According to PBEsol, ZnCdGeSiO6 (space group #146) has a V/N of 10 Å³/atom.
At the PBE level, CoGa3 (space group #136) shows a V/N of 16 Å³/atom. In the lab, it shows a volume of 15.60 Å³/atom (diffraction).
According to PBE, YPb2TaO6 (space group Amm2) (+1.5% uniaxial strain along [010]) has a frequency of the lowest Γ-point optical mode (negative values denote imaginary frequencies) of 42.80 cm-1.
According to PET-OMat-S (machine-learned potential), SnO2 (space group P6322) has a V/N of 25 Å³/atom. When SnO2 (P42/mnm) is measured, the volume is 11.92 Å³/atom (diffraction).
At the GFN1-xTB (tight binding) level, Si5C3 (space group #8) shows a V/N of 14 Å³/atom.
At the PBEsol level, h-MgO (space group #194) (remark: without LO-TO splitting) shows a highest Γ-point phonon frequency of 532 cm-1. In the lab, MgO (rocksalt, Fm-3m) shows a highest zone-centre phonon of 396 cm⁻¹ (single crystal, 300 K, infrared spectroscopic ellipsometry).
At the RPBE level, cubic BaZrO3 (space group #221) (+2% uniaxial strain along [111]) shows a V/N of 16 Å³/atom. In experiments on unstrained BaZrO3 (Pm-3m), the volume is 14.73 Å³/atom (diffraction).
According to r²SCAN, YSc5N6 (space group Pmmm) (-3% biaxial strain in the (001) plane) has a lattice parameter a of 3.136 angstrom, a b-axis lattice constant of 4.453 angstrom, a lattice parameter c of 9.869 angstrom, a mass density of 4.792 g/cm³, a mean nearest-neighbour (NN) spacing of 2.224 angstrom and a distance from nitrogen to the closest atom in its first coordination shell of 2.219 angstrom.